{"formula": "Sr2Zn3InAl4", "sg": "P-4m2, #115", "case": "neutral vacancy on the aluminum sublattice (V_{Al}) (site 1 of 3), 30-atom cell", "xc": "r2SCAN meta-GGA", "density of states within about 0.4 eV of the Fermi level [states/eV per atom]": 0.356}
{"formula": "Ni5Ga4Al", "sg": "P4/mmm", "case": "(110) surface, 6.1 Å film", "xc": "r2SCAN meta-GGA", "mean distance to the nearest neighbour [Å]": 2.441, "distance between the film's outermost nuclei [Å]": 4.478, "shortest distance between two atoms [Å]": 2.380}
{"formula": "Sn3GeO8", "sg": "Cm", "xc": "DD-r2SCANH", "calculated widest gap near the Fermi level [eV]": 5.385, "calculated gap between filled and empty levels [eV]": 5.385}
{"formula": "Ge9Si5", "sg": "Cm, #8", "xc": "DD-RSH-CAM", "calculated widest gap near the Fermi level [eV]": 0.994, "calculated gap between filled and empty levels [eV]": 0.994}
{"formula": "Cd2SeTe", "sg": "Pmc21", "xc": "HSE12s+SOC", "calculated smallest direct gap [eV]": 1.277}
{"formula": "ordered Cd0.25Zn0.75S(010)", "sg": "Cm, #8", "case": "9.6 Å film", "xc": "DFT-LDA", "remark": "doubtful: it includes the strain energy of another functional's geometry", "surface energy [J/m²]": 0.5}
{"formula": "Rb2CuVS4", "sg": "Fddd", "case": "(010) surface, 6.6 Å film", "xc": "HSE06 hybrid DFT", "mean distance to the nearest neighbour [Å]": 2.422, "distance between the film's outermost nuclei [Å]": 5.054, "shortest distance between two atoms [Å]": 2.123}
{"formula": "Li2Ba2PSb", "sg": "P-6m2", "case": "neutral P vacancy, 24-atom cell", "xc": "HSE06 hybrid DFT", "remark": "doubtful", "net spin moment of the cell [μB]": 0.500, "largest spin moment on one atom [μB]": 0.006}
{"formula": "diamond-cubic germanium", "xc": "GFN1-xTB (tight binding)", "Poisson's ratio (Hill average)": 0.294, "longitudinal speed of sound in a polycrystal [km/s]": 4.796, "transverse speed of sound in a polycrystal [km/s]": 2.592, "elastic Debye temperature [K]": 297.1, "experiment": "Poisson's ratio = 0.207 (isotropic average of measured elastic constants), longitudinal speed of sound = 5.41 km/s, transverse speed of sound = 3.18 km/s (298 K, quasi-isotropic), Debye temperature = 374 K (pure)"}
{"formula": "Pd2CuIn(11-20)", "sg": "P3m1, #156", "case": "4.4 Å film", "xc": "DFT (PBEsol)", "work function [eV]": 4.5}
{"formula": "LaCoC", "sg": "P42/mmc, #131", "case": "gadolinium replacing lanthanum (Gd_{La}), 1 in 8", "xc": "HSE06 hybrid DFT", "remark": "doubtful: the cells may be in different spin or electronic states, so their differences needn't come from the stated change", "density of states within about 0.4 eV of the Fermi level [states/eV per atom]": 0.259, "net spin moment of the cell [μB]": 18.77}
{"formula": "ordered Ti2HfIr2CoAl0.5Ga1.5", "sg": "Fmm2, #42", "xc": "OFR2", "density of states within about 0.4 eV of the Fermi level [states/eV per atom]": 0.737}
{"formula": "Mg2LaInSi(100)", "sg": "I4mm, #107", "case": "6.6 Å film", "xc": "r2SCAN meta-GGA", "surface energy [J/m²]": 1.1}
{"formula": "Pd7ZnSb2As2", "sg": "I4/mmm", "case": "(001) surface, 14.9 Å film", "xc": "GAM", "remark": "doubtful: it includes the strain energy of another functional's geometry", "surface energy [J/m²]": 0.6}
{"formula": "orthorhombic yttrium indium oxide", "xc": "MACE-MPA-0 (machine-learned potential)", "remark": "without LO-TO splitting", "highest zone-center phonon [cm⁻¹]": 603, "experiment": "YInO3 (P63cm): highest zone-centre phonon = 611 cm⁻¹ (powder, 295 K, Raman)"}
{"formula": "MoWPt4Ni3", "sg": "Cm, #8", "xc": "rMS-RPBEl", "remark": "doubtful: it includes the strain energy of another functional's geometry", "formation energy [eV per atom]": -0.3}
{"formula": "MnCr3Al4B4", "sg": "Cm, #8", "xc": "DFT (PBEsol)", "density [g/cm³]": 4.466, "mean distance to the nearest neighbour [Å]": 2.064, "lattice constant a [Å]": 5.669, "lattice constant b [Å]": 5.678, "lattice constant c [Å]": 8.488, "β of the conventional cell [°]": 99.77}
{"formula": "LaOAt", "case": "Se substituting for O in a sheet, 1 in 8", "xc": "TASK", "electron affinity [eV]": 2.3}
{"formula": "SrWO4 (strontium tungstate)", "sg": "C2/c, #15", "case": "silver replacing tungsten (Ag_{W}), 1 in 4", "xc": "DFT (PBEsol)", "net spin moment of the cell [μB]": 3, "largest spin moment on one atom [μB]": 0.763}
{"formula": "MnRhSi", "sg": "Pnma, #62", "case": "iridium replacing rhodium (Ir_{Rh}), 1 in 8", "xc": "r2SCAN meta-GGA", "substitution energy [eV]": 0.0}
{"formula": "AgSnBi", "sg": "I4mm, #107", "xc": "PET-OMAD-S (machine-learned potential)", "elastic constant C44 [GPa]": 6.24, "Poisson's ratio (Hill average)": 0.428, "longitudinal speed of sound in a polycrystal [km/s]": 2.701, "transverse speed of sound in a polycrystal [km/s]": 0.959, "elastic Debye temperature [K]": 112.2}
{"formula": "Cu8P", "sg": "I4/mmm, #139", "xc": "DFT (PBEsol)", "remark": "without LO-TO splitting", "highest zone-center phonon [cm⁻¹]": 235}
{"formula": "Ca3ZnN", "sg": "Pm-3m", "xc": "HSE06 hybrid DFT", "density of states within about 0.4 eV of the Fermi level [states/eV per atom]": 0.477, "shear modulus (Hill average) [GPa]": 34.91, "Young's modulus (Hill average) [GPa]": 84.77, "elastic constant C11 [GPa]": 92.94, "elastic constant C12 [GPa]": 27.69, "elastic constant C44 [GPa]": 36.51}
{"formula": "dittmarite-type KH2NiPO5(100)", "case": "11.0 Å film", "xc": "r2SCAN meta-GGA", "surface energy [J/m²]": 0.6}
{"formula": "ordered Mg0.4Hg0.2Zn0.4Se(100)", "sg": "I-4m2, #119", "case": "8.3 Å film", "xc": "SOGGA", "ionization energy [eV]": 5.5}
{"formula": "Sn3S4Se2", "sg": "C2/m, #12", "case": "two-dimensional (2D) nanosheet, 2 layers", "xc": "r2SCAN+D3(BJ)", "cleavage energy [J/m²]": 0.3}
{"formula": "BaCuP2O7", "sg": "P-1, #2", "case": "strontium replacing barium (Sr_{Ba}), 1 in 4", "xc": "r2SCAN+D4", "net spin moment of the cell [μB]": 4, "largest spin moment on one atom [μB]": 0.734}
{"formula": "Hf2Ni2Zn3", "sg": "C2/m", "case": "(001) surface, 11.6 Å film", "xc": "r2SCAN meta-GGA", "mean distance to the nearest neighbour [Å]": 2.501, "distance between the film's outermost nuclei [Å]": 10.70, "shortest distance between two atoms [Å]": 2.429}
{"formula": "Na2MnSiO4 (sodium manganese silicate)", "sg": "Pc, #7", "case": "neutral vacancy on the oxygen sublattice (V_{O}) (site 2 of 4), 32-atom cell", "xc": "r2SCAN+rVV10", "net spin moment of the cell [μB]": 20, "largest spin moment on one atom [μB]": 4.175}
{"formula": "Ba2Pd6GaAs(11-20)", "sg": "R-3m, #166", "case": "9.9 Å film", "xc": "HSE06 hybrid DFT", "calculated band gap [eV]": 0.0}
{"formula": "InGaZnO4", "sg": "R3m", "case": "Au substituting for In, 1 in 4", "xc": "M06-SX", "calculated widest gap near the Fermi level [eV]": 2.308, "calculated gap between filled and empty levels [eV]": 2.308, "net spin moment of the cell [μB]": 2, "largest spin moment on one atom [μB]": 0.976, "experiment": "undoped InGaZnO4 (R-3m): band gap = 3.27 eV (powder, optical gap)"}
{"formula": "Au2In(100)", "sg": "Cmc21, #36", "case": "4.4 Å film", "xc": "HSE06 hybrid DFT", "remark": "doubtful: it includes the strain energy of another functional's geometry", "surface energy [J/m²]": 0.7}